Computed values

Ti4NbC3N2 (C2/m) by r²SCAN => volume 10.1 Å³ per atom
Na2NiTiO4 (#13) by derived from displacements and Berry phases for the dielectric response (r²SCAN+U) => lowest polar vibration 157 cm⁻¹
TiTa3 (#223) by r²SCAN => magnetic moment 0.00 μB per atom
Ta2VRe2 (#63), (110)-oriented surface by r²SCAN => surface energy 3.49 J/m²
Sr6ZrO8 (#225) by r²SCAN => electronic permittivity by r2SCAN 3.39
Ba6HfNb4O18 (R-3m), temperature: 600 by Boltzmann equation in PET-MAD, on a structure that the potential relaxed and DFT didn't => mean lattice thermal conductivity at 600 K by the Boltzmann equation in a learned potential 1.77 W/(m K), lattice thermal conductivity in its best direction at 600 K by the Boltzmann equation in a learned potential 1.88 W/(m K), lattice thermal conductivity in its worst direction at 600 K by the Boltzmann equation in a learned potential 1.56 W/(m K), ratio of the best direction's lattice thermal conductivity to the worst's at 600 K by the Boltzmann equation in a learned potential 1.21, mean lattice thermal conductivity with one isotope of each element at 600 K by the Boltzmann equation in a learned potential 1.80 W/(m K), mean width of the phonons, as a share of their frequency, at 600 K by the Boltzmann equation in a learned potential 5.40 %
MgPt6Al (Fm-3m), (111) surface by r²SCAN => surface energy 1.70 J/m²
ScPd2Ge (#225) by GGA-PBEsol => calculated band gap 0.00 eV
Cu4O3 (I41/amd) by r²SCAN+U => volume 11.9 Å³ per atom; vs lab value: volume 12.09 Å³/atom (diffraction)
AuBSe2 (#122) by r²SCAN+rVV10 => volume 18.7 Å³ per atom
HfZrO (#14) by r²SCAN => formation energy -1.94 eV per atom
Be2Si2C3 (I-4m2) by r²SCAN => volume 8.8 Å³ per atom
HfNbONS2 (P21) by G0W0 from r²SCAN (with r²SCAN's spin-orbit coupling added) => calculated least direct gap by G0W0 with spin-orbit coupling 2.54 eV, calculated excess of the least direct gap over the band gap by G0W0 with spin-orbit coupling 0.14 eV
InSbSeS2 (Pnma) by HSE06+D3 => highest vibration at Γ, without the longitudinal shift, in HSE06 337 cm⁻¹, scattering efficiency of the strongest Raman line above 50 cm⁻¹ in HSE06 10019.1 10⁻⁹ per cm and steradian, share of the strongest Raman line in the spectrum's area, in HSE06 29 %, scattering efficiency of all the Raman lines above 50 cm⁻¹, longitudinal ones aside, in HSE06 34304.0 10⁻⁹ per cm and steradian, frequency of the strongest Raman line in HSE06 292 cm⁻¹
Zr3ON (R-3), (10-11) surface by r²SCAN => surface energy 1.88 J/m²
Zn4Si10O23F2 (#1) by r²SCAN, of the electrons alone, at long wavelengths => birefringence 0.028, refractive index 1.532